Calculated properties

| Crystal | Space group | Functional | Remark | E_form [eV atom⁻¹] | experiment |
|---|---|---|---|---|---|
| AsTe2 | R-3m | LDA | - | 0.06 | - |
| Mg6TiO8 | Fm-3m | LDA | doubtful: it includes the strain energy of another functional's geometry | -3.10 | - |
| Li3MgRu4Zn4 | Cm | GGA-PBEsol | - | 0.07 | - |
| TaSiCSn | Pmm2 | LDA | doubtful: it includes the strain energy of another functional's geometry | 0.77 | - |
| Sc2CS | P-4m2 | r²SCAN | - | -1.16 | - |
| La2Ti2SiO9 | C2/m | SevenNet-l3i5+D3(BJ) (machine-learned potential) | - | -3.30 | - |
| MgLaCuAsP | Cm | GGA-PBEsol | - | -0.88 | - |
| YSc2In2N5 | I4/mmm | PET-OMat-S (machine-learned potential) | - | -0.99 | - |
| Li9NS3 | Pm-3m | HSE | - | -1.12 | - |
| In5N3P2 | R3m | MACE-MPA-0 (machine-learned potential) | - | 0.08 | - |
| Sn4HgSe2Te3 | R3m | GGA-PBEsol | - | -0.29 | - |
| Hf2TiPd4P4 | Pm | r²SCAN | - | -0.98 | - |
| W3VS6Te2 | Imm2 | r²SCAN | doubtful: it includes the strain energy of another functional's geometry | -0.71 | - |
| InAl6BN8 | P3m1 | SCAN | doubtful: it includes the strain energy of another functional's geometry | -1.20 | - |
| SnGeS2 | R-3m | HSE | doubtful: it includes the strain energy of another functional's geometry | -0.20 | - |
| Pd6Te | R-3m | GGA-PBEsol | - | -0.15 | - |
| HfZrS3Se | Pm | r2SCAN+rVV10 | doubtful: it includes the strain energy of another functional's geometry | -1.79 | - |
| K2PtC6N6 | P-31m | LDA | doubtful: it includes the strain energy of another functional's geometry | 0.05 | - |
| zinc diarsenide | P-3m1 | HSE | doubtful: it includes the strain energy of another functional's geometry | 0.12 | ZnAs2 (P21/c): formation enthalpy = -73.61 kJ/mol (emf of a molten-salt cell) |
| Ti2ZnN MAX phase | - | RPA@r2SCAN | - | -1.03 | - |
| SrLa2HfO6 | R-3 | HSE | - | -3.49 | - |
| Cu2CrCl6 | R3 | r2SCAN+rVV10 | doubtful | -1.01 | - |
| InSc2AlO5 | P3m1 | r2SCAN+rVV10 | - | -2.99 | - |
| BaCrS2O8 | R-3 | GGA-PBEsol | - | -1.88 | - |